First-principles data

Cs2Hg3Ge2S8 (110) in P-1, 8.0-Å-thick slab / DFT-PBEsol / ionization potential 5.7 eV
K3YB2O6 in Pnnm, P atom occupying an O lattice site (site 2 of 2), 1/24 substitution / DFT (LDA) (remark: doubtful: it includes the strain energy of another functional's geometry) / substitution energy 7.1 eV
Ti3ZnCN in P-3m1, Si atom occupying a C lattice site, 1/8 substitution / DFT (r2SCAN) / substitution energy 4.0 eV
wurtzite ZnTe in P63mc, Sc atom occupying a Zn lattice site, 1/18 substitution / DSH (remark: doubtful: the step to a band edge, which was taken from another method's bands, may not hold here) / calculated widest gap near the Fermi level 2.154 eV [observed: ZnTe (P63mc): band gap 2.3 eV (nanostructure, micro-photoluminescence of single nanowires at room temperature)]
Ba2RhNi (11-20) in R3m, 6.4-Å-thick slab / DFT (r2SCAN) (remark: doubtful) / net moment 0.1 μB per atom
TbCu4In in F-43m / DFT (r2SCAN) / density of states within about 0.4 eV of the Fermi level 0.280 states/eV per atom / spin polarisation near the Fermi level -41.07 % / largest spin moment on one atom 6.002 μB
WIr (110) in P4/mmm, 11.7-Å-thick slab / GAM / density of states within about 0.2 eV of the Fermi level 0.746 states/eV per atom
Cd3Zn4O7 in Cm, Cu atom occupying a Zn lattice site (site 3 of 4), 1/12 substitution / r2SCANh / net spin moment of the cell 1 μB / largest spin moment on one atom 0.718 μB
Pd4Cu5 (001) in Immm, 10.6-Å-thick slab / DFT (r2SCAN) / work function 4.9 eV
PdF3 in P321, Cu atom occupying a Pd lattice site (site 1 of 2), 1/9 substitution / DFT (r2SCAN) / substitution energy -1.8 eV
K2MnH6 (110) in Fm-3m, 11.4-Å-thick slab / hybrid DFT (HSE06) / surface energy 0.2 J/m²
Nb2CN in Imm2 / DFT (r2SCAN) / bulk modulus 303 GPa